Computed values

We ran TM on CrB3 (chromium boride) (space group R-3m, no. 166) and found that its E_f is -0.27 eV atom⁻¹.
We ran DFT-HSE06 on epsilon-Ti2N (space group P42/mnm, no. 136) (under uniaxial strain of +1.5% in the [110] direction) (remark: without LO-TO splitting) and found that its highest-frequency Γ mode without LO–TO splitting is 661 1/cm.
We ran PET-OMat-S (machine-learned potential) on the Sc-Al-Ga compound Sc4Al3Ga (space group Cm, no. 8) (remark: doubtful: the cell and its end members may not have kept one structure) and found that its energy relative to the composition-weighted average of ScGa and ScAl in their Cmcm forms is 7.630 meV per atom.
We ran DFT-PBEsol on Al2Se3 (aluminum selenide) (space group Cc, no. 9) (biaxially strained by +2% in the (001) plane, cell otherwise fixed) and found that its static dielectric constant κ is 9.7.
When Ti4C2AsP (space group P-6m2) is calculated with DFT-PBEsol, the elastic constant C33 is 328.2 GPa, the elastic constant C44 is 167.4 GPa, the Poisson's ratio (Voigt–Reuss–Hill average) is 0.302, the longitudinal sound velocity vl (polycrystalline) is 7.569 km s⁻¹, the transverse sound velocity vt of the polycrystalline aggregate is 4.030 km s⁻¹ and the elastic-constant Debye temperature TD is 576.6 K.
When V2AlC MAX phase is calculated with r2SCAN+D3(BJ)-ATM, the average volume per atom is 11.7 Å³/atom.
We ran DFT-HSE06 on the Mo-Pt compound MoPt4 (space group I4/m, no. 87) (biaxially strained by +1% in the (001) plane, cell otherwise fixed) (remark: without LO-TO splitting) and found that its highest-frequency Γ mode without LO–TO splitting is 168 1/cm.
We ran HSEsol on Hf2Ti2C (space group P-3m1) (remark: without LO-TO splitting) and found that its highest-frequency Γ mode without LO–TO splitting is 609 1/cm.
We ran DFT (LDA) on KTaF6 (potassium tantalum fluoride) (space group R-3, no. 148) and found that its average volume per atom is 21.8 Å³/atom.
When In3Al2P4Sb (space group Imm2, no. 44) is calculated with DFT-r2SCAN, the calculated Eg is 0.86 eV.
We ran DFT-PBEsol on Cs2Ac2SeS3 (space group Pm) and found that its average volume per atom is 34.7 Å³/atom.
When chalcostibite CuSbS2 is calculated with DFT-r2SCAN, the E_f is -0.34 eV atom⁻¹. As measured, it has a formation enthalpy of -126.9 kJ/mol (powder, 298 K, EMF with a Cu+ solid electrolyte).
We ran SevenNet-0 (machine-learned potential) on the V-Rh-Pt compound V3Rh2Pt (space group P4/mmm, no. 123) and found that its bulk elastic modulus is 240 GPa.
We ran DFT-HSE06 on the Ru-Rh-Al compound RuRh3Al4 (space group Pmmm, no. 47) and found that its mean density of states in a window of roughly ±0.2 eV centred on EF is 0.136 states/eV per atom, its polycrystalline shear modulus in the Voigt-Reuss-Hill approximation is 133.2 GPa, its VRH Young's modulus is 332.9 GPa, its Poisson's ratio (Voigt–Reuss–Hill average) is 0.250, its longitudinal sound velocity vl (polycrystalline) is 6.964 km s⁻¹ and its transverse sound velocity vt of the polycrystalline aggregate is 4.021 km s⁻¹.
When tetragonal KNbO3 (-4.5% strain along [001], no Poisson relaxation) is calculated with DD-RSH-CAM, the calculated direct gap Eg,dir is 4.503 eV.
When Ca3NbN3 (calcium niobium nitride) (space group Cmcm, no. 63) is calculated with rVV10 (remark: doubtful: it includes the strain energy of another functional's geometry), the E_f is -1.18 eV atom⁻¹.